Calculated properties

At the rev-vdW-DF2 level, W₂SeTe₃ (P3̄m1) (remark: doubtful) shows an effective mass of electrons of 0.54 m_0.

At the LDA level, FePtPd6 (P4/mmm) (on the lattice of FePtNi6) shows a near-Fermi-level density of states (DOS, window half-width ≈ 0.2 eV) of 1.050 states/eV per atom, a spin polarisation near the Fermi level of -5.76 % and a maximum atom-resolved spin moment of 2.591 μB.

According to rev-vdW-DF2, InGaS₃ (C2/m) has an effective mass of electrons of 0.12 m_0.

At the r2SCAN+rVV10 level, HfV₂TiSi₈ (Cm) shows a near-Fermi-level density of states (DOS, window half-width ≈ 0.4 eV) of 0.414 states/eV per atom.

According to PET-OMat-S (machine-learned potential), Ge₂SeTe (P3m1) has a volume per atom of 26 Å³/atom.

According to GGA-PBE, FeAuGa₂ (P4/mmm) has a lowest Γ-point phonon frequency excluding acoustic modes (imaginary reported as negative) of -25.89 1/cm.

According to GGA-PBE, Sc₂InGaSe₆ (P3̄m1) has a crystallographic density Dx of 4.656 g/cm^3, a mean nearest-neighbour (NN) spacing of 2.671 angstrom, a cell length a of 4.344 angstrom, a lattice parameter c of 16.33 angstrom and a mean radius of the first coordination shell around the selenium site of 2.733 angstrom.

At the GGA-PBEsol level, rocksalt GeSe (Fm3̄m) (+1.5% biaxial strain in the (001) plane) shows a volume per atom of 22 Å³/atom. Measurements on unstrained GeSe (Pnma) find a volume of 22.91 Å³/atom (diffraction).

At the BLYP level, an atomically thin sheet of V₂SiO₂ (remark: doubtful) shows an E_vac − EF of 4.9 eV.

According to GGA-PBE, an atomically thin sheet of WMoO₆ (+2.4% uniaxial strain along a shortest lattice vector, other dimensions held) (remark: doubtful) has an ionisation energy of 8.1 eV.

According to rev-vdW-DF2, Pt₂GaBi (Pmmn) (-3% biaxial strain in the (001) plane) (remark: doubtful: the cell isn't fully relaxed) has a volume per atom of 20 Å³/atom.

At the GGA-PBE level, V₂Ni (Fm3̄m) (at 3 GPa) shows a volume per atom of 14 Å³/atom.

At the PET-OMat-S+D3(BJ) (machine-learned potential) level, LaScB₂S₆ (R3̄) shows a shear modulus (VRH average) of 11.35 GPa, a Hill-averaged Young's modulus of 32.23 GPa, a C11 of 111.3 GPa, a C12 of 62.90 GPa, a C13 of 52.31 GPa and a C33 of 69.51 GPa.

At the GGA-PBE level, SiGe3 (P-4m2) shows a volume per atom of 23 Å³/atom.

According to GGA-PBE, SnTiO4 (Pmn21) has an enthalpy of formation of -2.3 eV per atom.

At the r²SCAN level, Pt₂GeSi (Pmma) (-2% biaxial strain in the (001) plane) (remark: doubtful) shows an E(ε) − E(0) of 10.03 meV atom⁻¹.

At the GGA-PBEsol level, TaMo₂CN₂ (Cm) (+1.6% biaxial strain in the (100) plane) shows a longest C–X distance (X = first-shell neighbor) of 2.256 angstrom and an εzz (z normal to the (100) plane) of -0.878 %.

At the LDA (VWN) level, AlBNAs (P-6m2) (+0.5% biaxial strain in the (0001) plane) shows a calculated lowest direct band-gap energy E_dir of 0.859 eV.

At the HSE06@PBE level, an atomically thin sheet of Hf₃S₄Se₂ (+1.5% biaxial strain in its plane) shows an ionisation energy of 6.6 eV.

According to GGA-PBEsol, a sheet of WNbTe4 (+2% biaxial strain in its plane) has a near-Fermi-level density of states (DOS, window half-width ≈ 0.2 eV) of 0.420 states/eV per atom and an average in-plane stress σ2D (+ tensile, − compressive) of 2.116 N/m.

At the GGA-PBEsol level, ZrP₂S₆ (Fdd2) (-2.4% biaxial strain in the (100) plane) shows a cell length a of 8.113 angstrom, a b-axis length of 11.25 angstrom, a lattice parameter c of 21.32 angstrom, a crystallographic density Dx of 2.359 g/cm^3, a mean nearest-neighbour (NN) spacing of 2.081 angstrom and a shortest Zr–X distance (X in the first shell) of 2.537 angstrom.

According to r²SCAN, Ba₂OTe (R3̄m) (+1.5% biaxial strain in the (11-20) plane) has a calculated energy band gap of 1.2 eV. Experiment gives unstrained Ba2OTe (P4/nmm) an optical gap of 3.0 eV (approximate value).

According to GGA-PBE, SrAl₂HfO₆ (Imm2) (-1.5% uniaxial strain along [100]) has a calculated energy band gap of 4.1 eV.

According to GGA-PBEsol, ZrTi₃O₈ (P4̄m2) (-0.75% uniaxial strain along [110]) has a volume per atom of 12 Å³/atom.